Computed values

formula  space group  system  experiment  functional  theoretical direct gap E$_{g}$,dir [eV]
O3-NaO$_{2}$Sc  -  -  -  PBEsol  4.724
LiPN2  I-42d  -  -  PBEsol+D3  4.503
zinc-blende boron phosphide  -  at 20 gigapascals  BP (F-43m): smallest direct gap 4.25 eV (film, photo- and electroreflectance)  PBE+rVV10L  3.564
rutile stannic oxide  -  +1.5% isotropic strain within the (001) plane  unstrained SnO2 (rutile, P42/mnm): band gap 3.7 eV  AM05  0.878
ordered Mg$_{0.5}$Zn$_{0.5}$O  P3m1  +1.5% isotropic strain within the (0001) plane  Mg0.5Zn0.5O (alloy, P63mc): band gap 4.5 eV (film)  HSE06@PBE  3.577
rock-salt lithium hydride  -  at 20 gigapascals  -  LDA  2.127
ZnSe (zinc(II) selenide)  -  using the ZnS cell parameters  unstrained ZnSe (wurtzite, P63mc): band gap 2.83 eV (300 K)  HSE06@PBE  3.176
ordered Mg$_{0.5}$Hg$_{0.5}$S  P-4m2  -  -  PBE0  2.852
ordered ZnS$_{0.5}$Te$_{0.5}$  R3m  +2.25% isotropic strain within the (0001) plane  -  LAK  1.044
AlAs$_{2}$In$_{2}$P  I-4m2  -  -  r²SCAN  1.121
AlInO$_{3}$  R3m  -1% isotropic strain within the (0001) plane  -  HSE06@PBE  4.295
Al$_{2}$InN$_{3}$  I-4m2  -4.5% isotropic strain within the (001) plane  -  HSE06@PBE  2.964
AlN (aluminum nitride)  -  at 4.5 gigapascals  AlN (2H, P63mc) at ambient pressure: band gap 6.2 eV (300 K)  GW (G0W0@PBEsol)  5.982
altaite (lead(II) telluride)  -  -  smallest direct gap 0.32 eV (rocksalt, 300 K, direct)  PBEsol0  1.520
zinc-blende ZnS  F-43m  at 5 GPa  ZnS (β, F-43m) at ambient pressure: band gap 3.6 eV (0 K)  HSE06@PBE  3.713
Sr2HgN2  I4/mmm  -  -  r²SCAN  1.211